SrScPt₂Ga₂ (No. 164); PBEsol; bulk modulus: 87 GPa
magnesium metavanadate (No. 12), point defect Nb_V, sublattice concentration 1/12; HSE06 (remark: doubtful: a label or description may not fit the structure that was computed); theoretical widest band gap in the vicinity of the Fermi level: 4.177 eV; theoretical E_gap (HOMO-LUMO): 4.177 eV
Sr₂Cu₃ZnSn₄ (No. 21), point defect Al_Sn (site 1 of 3), sublattice concentration 1/12; vdW-DF3-opt1 (remark: doubtful: it includes the strain energy of another functional's geometry); substitution energy: 0.06 eV
cesium manganese tribromide (No. 194); PBEsol+U (remark: not the ground state); largest local magnetic moment (spin contribution): 4.591 Bohr magnetons [experiment: ordered moment = 3.3 μB (for Mn, neutron diffraction)]
AuCu₂In₄(100) surface (No. 12), d_slab = 3.6 Å; mBEEF; density of states within about 0.2 eV of the Fermi energy: 0.499 states/eV per atom
In6GaNAs6 (Cm), neutral In-on-As antisite (site 3 of 6), 42-atom cell; r2SCAN (remark: doubtful); total spin moment per cell: 0.444 Bohr magnetons; largest local magnetic moment (spin contribution): 0.058 Bohr magnetons
SrTaIr2Al (I-4m2); HSE06; density of states within about 0.4 eV of the Fermi energy: 0.537 states/eV per atom
Zr₂V₃Cr (No. 166), point defect Hf_Zr, sublattice concentration 1/8; HSE12s; density of states within about 0.4 eV of the Fermi energy: 0.798 states/eV per atom
Sr₂Cu₄AsSb₃ (No. 115), neutral point defect Sb_Cu (site 2 of 3), 30-atom simulation cell; PBEsol; density of states within about 0.4 eV of the Fermi energy: 0.269 states/eV per atom
hafnium digermanide(0001) surface (No. 180), d_slab = 16.3 Å; HSEsol; theoretical energy band gap: 0.00 eV [experiment: bulk HfGe2 (Cmcm): band gap = 0 eV (a metal, no gap)]
V₄AuCuC₂ (No. 187), point defect Pt_Cu, sublattice concentration 1/4; r2SCAN; substitution energy: -1.79 eV
TaW6, (10-10) film, about 10 Å thick ({541} on the underlying cubic axes), with Mo for the outermost W; PBEsol; work function Φ: 4.49 eV
Ti₃Mo₅(010) surface (No. 12), d_slab = 4.5 Å; HSE06; density of states within about 0.2 eV of the Fermi energy: 1.134 states/eV per atom
Cu₂HgSiSe₂Te₂ (No. 42), neutral point defect Vac_Si, 32-atom simulation cell; HSE06; theoretical widest band gap in the vicinity of the Fermi level: 0.409 eV; theoretical E_gap (HOMO-LUMO): 0.000 eV
Nb2MoRu9 (P4/mmm), neutral Mo vacancy, 48-atom cell, from the pure elements; BEEF-vdW (remark: doubtful: it includes the strain energy of another functional's geometry); ΔE_f: 3.07 eV
Ti₂In₅ (No. 127); r2SCAN+SOC; density of states within about 0.4 eV of the Fermi energy: 0.620 states/eV per atom